r²SCAN+D4 predicts that hexagonal Ag2Sr2PAs in P-6m2 (at 4 GPa) has a mean atomic volume of 22.4 Å^3/atom. DFT-LDA predicts that rhombohedral Zr2Mg3 in R-3m (+3% biaxial strain in the (0001) plane) has a mean atomic volume of 22.8 Å^3/atom. rVV10 predicts that monoclinic Pt3TiS3Se5 in Pm has a computed band gap of 0.00 eV. DFT (PBEsol) predicts that cubic NiScLiSi in F-43m has a cell length a of 5.910 Å, a density of 4.462 g cm⁻³ and an average nearest-neighbor distance of 2.559 Å. DFT (PBEsol) predicts that MgZn3Se4 in P-43m has a low-frequency dielectric constant of 9.5. MACE-MPA-0 (machine-learned potential) predicts that Li2LaYSe4 in P2/m has a K0 of 38 GPa. DFT (PBEsol) predicts that rhombohedral ZrBi2CaO6 in R3 (at 3 GPa) has a mean atomic volume of 14.3 Å^3/atom. DFT-LDA gives CuAl in Pm a computed band gap of 0.00 eV. In the lab, CuAl (body-centered orthorhombic) shows a band gap of 0 eV (metallic, no gap). r2SCAN meta-GGA gives tetragonal CdAg2SiSe4 in I-42m (-0.5% uniaxial strain along [001]) (remark: without LO-TO splitting) a highest-frequency Γ mode without LO–TO splitting of 406 cm-1. MACE-MPA-0 (machine-learned potential) predicts that zinc-blende GaSb in F-43m has a mean atomic volume of 29.8 Å^3/atom. mBEEF predicts that tetragonal In2MgTe4 in I4/m has a mean atomic volume of 37.2 Å^3/atom. DFT-LDA gives orthorhombic Ga2ScN3 in Immm (on the lattice of ScIn2N3) a computed Eg (direct) of 0.280 eV. HISS gives trigonal TaTi2S5Se in P3m1 (at 1.5 GPa) a computed band gap of 0.00 eV. DFT (PBEsol) predicts that tetragonal B2AsBi in P-4m2 has a computed Eg (direct) of 0.737 eV. PBEsol+SOC gives hexagonal SnRe3Ge2 in P6/mmm (remark: doubtful) an electronic density of states near the Fermi level (within about 0.2 eV) of 0.888 states/eV per atom. PET-OMAD-S (machine-learned potential) predicts that tetragonal Mo10ScLa in I4/mmm has a K0 of 168 GPa. DFT (PBEsol) predicts that triclinic Ag4S3O3 in P1 (at 2.5 GPa) has a lowest q = 0 optical phonon frequency ν_opt (minus sign if imaginary) of 70.01 cm-1. r²SCAN+rVV10 gives Ba4Cu2Sb3P in Cm an E_form of -0.91 eV atom⁻¹. DFT-LDA predicts that tetragonal Mn4BC in I422 has an E_form of -0.20 eV atom⁻¹. DFT (PBEsol) predicts that Na4OI2 in I4/mmm has a mean atomic volume of 24.4 Å^3/atom. Experimentally, it has a volume of 25.03 Å³/atom (diffraction). r2SCAN meta-GGA gives orthorhombic ZrGe2 in Cmcm a mean atomic volume of 18.3 Å^3/atom. In the lab, it shows a volume of 17.78 Å³/atom (diffraction). DFT (PBEsol) gives hexagonal Sr3Na3P2Sb in P-62m an E_form of -0.80 eV atom⁻¹. r2SCAN meta-GGA predicts that Ca3Zn2Ga in P4/mmm (+0.5% biaxial strain in the (100) plane) has an electronic density of states near the Fermi level (within about 0.2 eV) of 0.490 states/eV per atom, a total energy per atom referenced to zero strain of 0.205 meV/atom and a half-trace of the in-plane stress tensor (compression negative) of 0.352 GPa. BEEF-vdW gives orthorhombic SnKH in Ama2 an E_form of -0.18 eV atom⁻¹.